Simulation summary

compound, space group, case, expt., method, result
K3NaZn2Sn2, Pm, "neutral Na vacancy, 32-atom cell", -, r2SCAN meta-GGA, mean outward NN displacement Δr around the defect -0.040 Å; max. displacement of host atoms 0.780 Å
scandium vanadate, C2/c, -, "ScVO4 (I41/amd): optical gap = 3.49 eV (77 K, lowest band of the luminescence excitation spectrum)", vdW-DF, calculated max. energy gap near E_F 2.422 eV; calculated E_LUMO − E_HOMO 2.422 eV